Computed values

An atomically thin sheet of MoReS4 (Cm) (1 layer) was studied in PBE+D3(BJ), where its vacuum work function equals 4.49 eV.
Within DFT-PBEsol, VWN2 (Imm2) is found to have a density of states N(E) averaged over approximately E_F ± 0.2 eV of 0.496 states/eV per atom and an average electron speed at the Fermi level of 4.071 10⁵ m/s.
Within PBE+D3(BJ), a sheet of HfSnSe4 (P2/m) (2 layers) is found to have an energy of cleavage of 0.39 J/m2.
Within DFT-PBE, HfSnGe2Si4O16 (C2) is found to have a K_0 of 13 GPa.
The neutral molybdenum self-interstitial (Mo_i) in MoSiC2 (R3m) (28-atom cell, from the pure elements) was studied in DFT (LDA) (remark: doubtful: it includes the strain energy of another functional's geometry), where its formation energy equals 2.16 eV.
Within DFT-PBEsol, the monoclinic cobalt diantimonide (001) surface (5.8 Å film) is found to have a density of states N(E) averaged over approximately E_F ± 0.2 eV of 0.619 states/eV per atom.
Ni6CuIn5 (Pmm2) was studied in DFT (LDA), where its density of states N(E) averaged over approximately E_F ± 0.4 eV equals 0.517 states/eV per atom.
Cadmium on a lattice site (CdAu) in bcc gold (1 in 32) was studied in DFT-PBE (remark: doubtful), where its density of states N(E) averaged over approximately E_F ± 0.4 eV equals 0.294 states/eV per atom.
Mo3S5Se (Cm) was studied in PBE+D3(BJ), where its atomic volume equals 17.6 Å³/atom.
The (110) surface of half-Heusler ScNiSb (F-43m) (6.4 Å film) was studied in DFT (r2SCAN), where its vacuum work function equals 3.95 eV.
ZnHgTe2 (Cm) was studied in DFT (r2SCAN), where its a-axis length equals 7.738 Å, its unit-cell parameter b equals 13.42 Å, its lattice parameter c equals 7.356 Å, its density ρ equals 6.799 g cm⁻³, its nearest-neighbor distance averaged over all atoms equals 2.694 Å and its β (conventional cell) equals 90.01 deg.
The (001) surface of LuAgSe2 (P212121) (6.7 Å film) was studied in DFT (r2SCAN), where its E_vac − E_CBM equals 3.78 eV.
Within rev-vdW-DF2, an atomically thin sheet of SnPtSe4 (P2/m) (1 layer) is found to have a theoretical minimum direct band gap of 1.282 eV.
Within DFT (LDA), a neutral interstitial hydrogen atom (H_i) in MnRhP4 (P2/m) (24-atom cell) is found to have a maximum host-atom displacement Δr_max of 0.104 Å.
Within DFT-PBEsol, hafnium orthosilicate (Cmmm) is found to have an electron band mass of 0.52 mₑ.
Within DFT-PBE, a neutral missing oxygen atom (VO) in lithium niobate-type TiFeO3 (40-atom cell) is found to have a mean radial displacement of the defect's first coordination shell (positive outward) of 0.007 Å and a maximum host-atom displacement Δr_max of 0.253 Å.
Within DFT-PBEsol, the (110) surface of CuPt (P4/mmm) (7.8 Å film) (remark: doubtful) is found to have a density of states N(E) averaged over approximately E_F ± 0.2 eV of 0.873 states/eV per atom.
Within PW91, the (010) surface of TiPdSi2 (P21/m) (7.0 Å film) is found to have a density of states N(E) averaged over approximately E_F ± 0.2 eV of 0.582 states/eV per atom.
the ordered Ga0.5Al0.5N (110) surface (P4/mmm) (4.1 Å film) was studied in rSCAN, where its IP equals 4.61 eV.
the In2AlSb2As (11-20) surface (P3m1) (4.4 Å film) was studied in DFT-PBE, where its theoretical band gap equals 1.40 eV.
Within DFT (LDA), aluminum-site zinc (ZnAl) in ScGaAlInO6 (R3) (1 in 4) is found to have an a-axis length of 5.130 Å, a lattice parameter c of 13.67 Å, an average distance from the dopant site to its 6 nearest neighbors of 2.040 Å and a change in average atomic volume of 1.208 %.
Within DFT-PBE, a neutral missing niobium atom (VNb) in ordered Ta0.5Nb0.5As0.5P0.5 (Imm2) (36-atom cell, from the pure elements) (remark: doubtful: it includes the strain energy of another functional's geometry) is found to have a formation energy of 3.86 eV.
Within DFT-PBE, the niobium subcarbide (10-10) surface (P-3m1) (5.4 Å film) is found to have a theoretical band gap of 0.00 eV. Measurements on bulk NbC0.5 (alloy, orthorhombic) find a band gap of 0 eV (a metal, no gap).
the Ta3Ge4Si2 (001) surface (C222) (20.0 Å film) was studied in SevenNet-l3i5 (machine-learned potential), where its surface energy γ equals 1.33 J/m2.
Within MS2, B1 strontium sulphide is found to have an atomic volume of 27.4 Å³/atom. Experimentally, it has a volume of 27.27 Å³/atom (diffraction).
C substituting for N (site 2 of 6) in YScInN3 (Cm) (1 in 12) was studied in DFT (r2SCAN), where its total magnetization of the cell equals 1.001 μB and its largest on-site spin moment equals 0.270 μB.
Within LAK, half-Heusler HfNiSn (F-43m) (remark: doubtful: it includes the strain energy of another functional's geometry) is found to have a formation energy per atom of -0.52 eV/atom.
Phosphorus-site tellurium (TeP) in molybdenum phosphide (P3m1) (under -0.8% of biaxial strain in the (0001) plane, 1 in 18) was studied in rSCAN (remark: doubtful: it includes the strain energy of another functional's geometry), where its energy of substitution equals 3.38 eV.
Within MACE-MPA-0 (machine-learned potential), a neutral missing rhodium atom (VRh) (next to 10 Pt and 2 Rh) in Pt5Rh3 (I4/mmm) (32-atom cell, Pt-rich) is found to have a formation energy of 0.88 eV.
Neutral antisite magnesium on the sulfur sublattice (MgS) in α-magnesium sulphate (36-atom cell, from the pure elements) was studied in MACE-MPA-0 (machine-learned potential), where its formation energy equals 7.27 eV.
The (100) surface of CaYAgGe (C2/m) (16.6 Å film) was studied in DFT-PBE, where its nearest-neighbor distance averaged over all atoms equals 2.886 Å, its slab thickness d between the centres of the outermost atoms equals 14.19 Å and its shortest nearest-neighbor distance equals 2.685 Å.
A neutral In vacancy in Y2InN3 (Immm) (30-atom cell) was studied in DFT-PBE (remark: doubtful: the moment doesn't fit the electron count, so bands are partly filled on this k-mesh), where its total magnetization of the cell equals 2.825 μB and its largest on-site spin moment equals 0.221 μB.